[r²SCAN+D3(BJ)-ATM] tetragonal Cu2ZnI4 (I-42m) (remark: without LO-TO splitting): highest-frequency Γ mode without LO–TO splitting = 175 cm^-1
[rVV10] trigonal HfSnS2Te2 (P3m1): incompressibility = 32 GPa
[rev-vdW-DF2] 1T-PdSe2 (remark: without LO-TO splitting): highest-frequency Γ mode without LO–TO splitting = 218 cm^-1 [measured: PdSe2 (orthorhombic puckered pentagonal layered, Pbca): highest zone-centre phonon 271.5 cm⁻¹ (300 K, Raman)]
[r2SCAN] TiIn6 (Fm-3m): E_f = -0.04 eV/atom